DFT results

Q: What does EAM (force field) give for NiCuAl2 in Cmmm?
A: The lowest zone-center optical phonon frequency (negative if imaginary) is -147.4 cm-1.

Q: What does DFT (LDA) give for an isolated sheet of SSeSn (same cell size and shape as WSSe)?
A: The density of states N(E) averaged over approximately EF ± 0.2 eV is 0.546 states/eV per atom.

Task: estimate the DFT (PBEsol) result for Cd5HgSe3Te3 in Cm, monoclinic (-0.5% [100] uniaxial strain).
Answer: maximum first-shell bond length around tellurium 2.816 Å and average lateral strain 0.187 %

Q: What does DFT (PBE) give for gallium yttrium nitride (GaYN2) in P3m1, trigonal?
A: The average volume per atom is 15 A^3/atom.

Task: estimate the DFT (PBEsol) result for zinc indium scandium oxide (Zn4InScO7) in P63/mmc, hexagonal.
Answer: computed band gap 1.4 eV

Q: What does DFT (r2SCAN) give for the Lu-Ta-Pt-Zn compound LuTaPtZn in P4mm, tetragonal?
A: The density of states N(E) averaged over approximately EF ± 0.2 eV is 0.634 states/eV per atom and the ⟨vF⟩ is 4.024 10⁵ m/s.

Task: estimate the DFT (LDA) result for Ge2InScTe5 in P3m1, trigonal (remark: doubtful).
Answer: density of states N(E) averaged over approximately EF ± 0.2 eV 0.168 states/eV per atom

Task: estimate the PBE+U result for lithium cobalt manganese oxide (LiCoMn2O6) in C2/m, monoclinic.
Answer: computed k-mesh bandgap (can be wider than the actual bandgap, values under 0.1 eV given as 0) 1.69 eV

Task: estimate the DFT (PBE) result for RuNbO4 in Cmmm (at 5 GPa).
Answer: average volume per atom 11 A^3/atom

Task: estimate the GFN1-xTB (tight binding) result for the Ru-W compound RuW7 in Im-3m, cubic.
Answer: average volume per atom 17 A^3/atom

Q: What does PET-MAD-S 1.6 (machine-learned potential) give for copper bismuth bromide (CuBiBr4) in R-3m, rhombohedral (remark: without LO-TO splitting)?
A: The ω_max(Γ) is 214 cm-1.

Task: estimate the DFT (PBE) result for kalsilite (AlKO4Si) in P63, hexagonal.
Answer: directionally averaged hole effective mass (harmonic mean) 2.027 m_e

Task: estimate the DFT (PBEsol) result for the Mn-Ir-Sn compound Mn3Ir3Sn2 in P4mm, tetragonal.
Answer: density 13.75 g/cm³, mean nearest-neighbour (NN) spacing 2.660 Å, cell length a 3.956 Å, lattice parameter c 7.555 Å and average of the 12 shortest interatomic distances from the Ir site 2.773 Å

Q: What does DFT (PBEsol) give for ClIn3O4 in P4/mmm, tetragonal (remark: doubtful)?
A: The density of states N(E) averaged over approximately EF ± 0.2 eV is 0.038 states/eV per atom.

Task: estimate the SevenNet-0 (machine-learned potential) result for lead iron niobium oxide (Pb2FeNbO6) in P4/mmm, tetragonal ((100) in-plane biaxial strain of +1%, no out-of-plane cell relaxation).
Answer: strain energy per atom 2.648 meV/atom and mean in-plane normal stress in the tension-positive convention 3.110 GPa

Q: What does DFT (LDA) give for tantalum tungsten molybdenum nitride (Ta4WMo3N8) in C2/m, monoclinic ((010) in-plane biaxial strain of +2.25%, no out-of-plane cell relaxation)?
A: The density of states N(E) averaged over approximately EF ± 0.4 eV is 0.428 states/eV per atom.

Task: estimate the HSE06@PBE result for cesium thallium chloride (Cs3TlCl6) in Fm-3m, cubic.
Answer: computed Eg (direct) 4.127 eV

Q: What does DFT (PBE) give for β-diniobium nitride?
A: The density is 8.171 g/cm³, the mean nearest-neighbour (NN) spacing is 2.164 Å, the cell length a is 5.309 Å, the lattice parameter c is 4.991 Å and the average of the 3 shortest interatomic distances from the Nb site is 2.167 Å.
Experiment gives Nb2N (P-31m) a = 5.267, c = 4.987 Å. Experiment gives Nb2N (hexagonal close-packed, P63/mmc) a density of 8.31 g/cm³.

Task: estimate the MACE-MPA-0 (machine-learned potential) result for titanium aluminum oxide (TiAl3O6) in R3, rhombohedral (+1.5% (0001) biaxial strain).
Answer: average volume per atom 9 A^3/atom

Q: What does PBE+D3(BJ) give for potassium gallium selenide (KGaSe2) in I-42d, tetragonal (+0.8% (001) biaxial strain)?
A: The computed band gap is 1.7 eV.

Q: What does HSE06@PBE give for GeSi5 in I-4m2, tetragonal?
A: The computed Eg (direct) is 1.189 eV.

Q: What does SevenNet-l3i5+D3(BJ) (machine-learned potential) give for CTi3O8 in R3m?
A: The lowest zone-center optical phonon frequency (negative if imaginary) is -171.5 cm-1.

Task: estimate the DFT (LDA) result for VO (vanadium monoxide) in I-4m2, tetragonal.
Answer: density of states N(E) averaged over approximately EF ± 0.4 eV 0.852 states/eV per atom

Task: estimate the DFT (PBEsol) result for magnesium zinc sulfide (Mg5ZnS6) in C2/m, monoclinic (+2% [100] uniaxial strain).
Answer: directionally averaged hole effective mass (harmonic mean) 0.682 m_e, strain energy per atom 2.681 meV/atom and tension-positive uniaxial stress 2.574 GPa